SCAN gives YSn2 (space group P6/mmm) a formation energy per atom of -0.44 eV/atom. Measurements on YSn2 (Cmcm) find a formation enthalpy of -194.5 kJ/mol, or -0.6721 eV/atom (direct isoperibol calorimetry). DFT (r2SCAN) predicts that NiCo2Fe3 (space group #164) has a formation energy per atom of -0.13 eV/atom. PET-OMat-S (machine-learned potential) gives Ti2Ni3Rh3 (space group R-3m) a formation energy per atom of -0.54 eV/atom. DFT (LDA) predicts that NiCo2Fe5 (space group #35) (remark: doubtful: it includes the strain energy of another functional's geometry) has a formation energy per atom of 0.06 eV/atom. vdW-DF-C09 predicts that SnAuMn2S4 (space group #121) (remark: doubtful: it includes the strain energy of another functional's geometry) has a formation energy per atom of -0.40 eV/atom. rev-vdW-DF2 gives TaZr2Te6 (space group #12) a formation energy per atom of -0.69 eV/atom. DFT (PBEsol) gives LiRbCsSb (space group #11) a formation energy per atom of -0.47 eV/atom. OFR2 gives Mg4RbPAs2 (space group #123) a formation energy per atom of -0.71 eV/atom. DFT (LDA) gives Fe2MgB2 (space group #139) (remark: not the ground state) a formation energy per atom of -0.27 eV/atom. DFT (PBEsol) gives Li2Lu2Pd2SnSi (space group R3m) a formation energy per atom of -0.76 eV/atom. DFT (LDA) gives Sn4AgAu15 (space group #123) (remark: doubtful: it includes the strain energy of another functional's geometry) a formation energy per atom of -0.02 eV/atom. hybrid DFT (HSE06) gives Al4Ru3 (space group #166) (remark: doubtful: it includes the strain energy of another functional's geometry) a formation energy per atom of -0.66 eV/atom. WC gives Ca2ScNbO6 (space group Fm-3m) (remark: doubtful: it includes the strain energy of another functional's geometry) a formation energy per atom of -3.17 eV/atom. MACE-MPA-0 (machine-learned potential) predicts that CrNb2Ti2N5 (space group #166) (R-3m configuration, 43% heteroatomic pairs) has a formation energy per atom of -1.19 eV/atom. DFT (PBEsol) predicts that ZnCuPdLa (space group #160) has a formation energy per atom of -0.46 eV/atom. DFT (LDA) predicts that InFe2 (space group #164) has a formation energy per atom of 0.20 eV/atom.